Computed values

Mg2TeS (P-4m2)
functional: DFT-PBEsol
mass density: 3.150 g/cm3
average nearest-neighbor distance: 2.557 Å
lattice parameter a: 4.291 Å
cell length c: 5.963 Å
average distance from the Mg site to its 4 nearest neighbors: 2.619 Å

SnGe2O6 (C222), on the lattice of SnSi2O6
functional: DFT-PBEsol
remark: doubtful
directionally averaged hole effective mass (harmonic mean): 3.200 m₀

Sn2GeSiO8 (Cmmm), +2.4% uniaxial strain along [001], other dimensions held
functional: DFT-PBEsol
remark: doubtful
average high-frequency dielectric constant: 4.575
n∞ (orientational average): 2.139

Fe2Ni5 (Immm)
functional: optB88-vdW
magnetic moment: 1.19 μB/atom

Hf3Si3As8 (Imm2)
functional: DFT-PBE
remark: doubtful: it includes the strain energy of another functional's geometry
E_form: -0.18 eV per atom

MgSeO (R3), on the lattice of MgTeO
functional: DFT-r2SCAN
calculated min. direct gap: 1.705 eV

Y2Sc2InN5 (I4/mmm), -1.6% biaxial strain in the (001) plane
functional: DFT-PBEsol
volume per atom: 12.5 A^3/atom

Ti2V3MoN6 (P3m1), at 10 GPa
functional: DFT-PBE
lattice parameter a: 2.915 Å
cell length c: 14.61 Å
mass density: 6.622 g/cm3
average nearest-neighbor distance: 2.059 Å
shortest V–X distance (X in the first shell): 2.014 Å
maximum distance from V to its first-shell neighbors: 2.086 Å

Ga2AsBi (P-4m2), -0.75% biaxial strain in the (110) plane
functional: AM05
volume per atom: 27.5 A^3/atom

CoNi3 (R-3m), -1.5% biaxial strain in the (0001) plane
functional: DFT (LDA)
volume per atom: 9.8 A^3/atom

Al3Ta3N8 (Pm), -1.5% biaxial strain in the (001) plane
functional: HSE06@PBE
calculated min. direct gap: 3.707 eV

ZnB2CSi (Pmn21), +2.4% uniaxial strain along [100], other dimensions held
functional: DFT-PBEsol
calculated energy band gap: 0.00 eV

Ge7C (P3m1)
functional: SevenNet-0 (machine-learned potential)
remark: doubtful: it relaxed to a cell whose proportions differ from the given one's by over 8%
shear modulus (VRH average): 19.13 GPa
isotropic Young's modulus in the Voigt–Reuss–Hill (VRH) scheme: 52.01 GPa
elastic stiffness coefficient c11: 75.97 GPa
elastic stiffness coefficient c12: 50.21 GPa
elastic stiffness coefficient c13: 46.54 GPa
elastic stiffness coefficient c33: 128.9 GPa

Ca3FeCoO6 (R-3c)
functional: PBE+U
lattice parameter a: 9.308 Å
cell length c: 10.60 Å

LiRuSn4 (I4/mcm)
functional: DFT-PBE
volume per atom: 21.2 A^3/atom
experimental value: volume 20.43 Å³/atom (diffraction)

AlBN2 (P3m1), +3% biaxial strain in the (0001) plane
functional: DFT-PBEsol
lattice parameter a: 2.937 Å
cell length c: 4.613 Å
mass density: 3.171 g/cm3
average nearest-neighbor distance: 1.658 Å
shortest B–X distance (X in the first shell): 1.514 Å
maximum distance from B to its first-shell neighbors: 1.514 Å

Zr3Ni3Sb4 (I-43d), at 2.5 GPa
functional: DFT-PBEsol
volume per atom: 18.0 A^3/atom
experimental value: Zr3Ni3Sb4 (I-43d) at ambient pressure: volume 18.60 Å³/atom (295 K, diffraction)

P2O2Se (I4/mmm), on the lattice of P2O2S
functional: DFT-PBEsol
near-Fermi-level density of states (DOS, window half-width ≈ 0.2 eV): 0.111 states/eV per atom

Mg5ZnSe6 (Cmmm)
functional: DFT-PBEsol
directionally averaged hole effective mass (harmonic mean): 0.474 m₀
shear modulus (VRH average): 44.11 GPa
isotropic Young's modulus in the Voigt–Reuss–Hill (VRH) scheme: 108.7 GPa
Poisson's ratio (Hill): 0.232
longitudinal sound velocity vl (polycrystalline): 5.247 km s⁻¹

WRu3 (Pm-3m)
functional: BLYP
bulk modulus B: 273 GPa

ZrWCB (R3m), +1.5% shear strain between [0001] and [1-100]
functional: DFT-PBE
average nearest-neighbor distance: 2.239 Å
shortest W–X distance (X in the first shell): 2.203 Å
maximum distance from W to its first-shell neighbors: 2.252 Å

Fe6PtGe (P4/mmm), -0.8% uniaxial strain along [001]
functional: DFT-PBE
volume per atom: 12.5 A^3/atom

Ti4Si3Ge (Fmmm), -1.2% uniaxial strain along [001]
functional: MACE-MPA-0 (machine-learned potential)
E_strain: 0.369 meV/atom
uniaxial stress (+ tensile, − compressive): -0.648 GPa

In2AlP2As (I-4m2)
functional: GFN1-xTB (tight binding)
bulk modulus B: 66 GPa

cubic perovskite SrCoO3, -1% biaxial strain in the (001) plane
functional: RPBE
near-Fermi-level density of states (DOS, window half-width ≈ 0.2 eV): 0.689 states/eV per atom
spin polarisation in the vicinity of the Fermi level: -75.53 %
largest local spin magnetic moment μ_spin: 1.747 μB
experimental value: SrCoO3 (cubic perovskite, Pm-3m): ordered moment 2.5 μB (single crystal, for Co, high-pressure synthesis)

Hg4SSeTe2 (P3m1), +2.4% uniaxial strain along [0001], other dimensions held
functional: DFT-PBEsol
calculated energy band gap: 0.00 eV

Sn3SSe2 (P-3m1)
functional: DFT-PBEsol
mass density: 6.703 g/cm3
average nearest-neighbor distance: 2.910 Å
lattice parameter a: 5.111 Å
cell length c: 5.981 Å
first-shell ⟨d⟩ at the Sn site: 3.239 Å

Na2MnTiF8 (I-4)
functional: PBE+U
lattice parameter a: 5.360 Å
cell length c: 10.87 Å

Hf3VO8 (Pmmm)
functional: DFT-PBEsol
largest local spin magnetic moment μ_spin: 1.055 μB

Ga2AlSb3 (I-4m2), -3% biaxial strain in the (001) plane, other dimensions held
functional: DFT-PBEsol
calculated min. direct gap: 0.674 eV

KGdSn2O6 (P4/mmm)
functional: MACE-MPA-0 (machine-learned potential)
volume per atom: 13.5 A^3/atom

Cu2MnSn (Cmcm), -0.75% biaxial strain in the (100) plane
functional: PET-OMat-S (machine-learned potential)
volume per atom: 14.9 A^3/atom
experimental value: unstrained Cu2MnSn (Fm-3m): volume 14.72 Å³/atom (diffraction)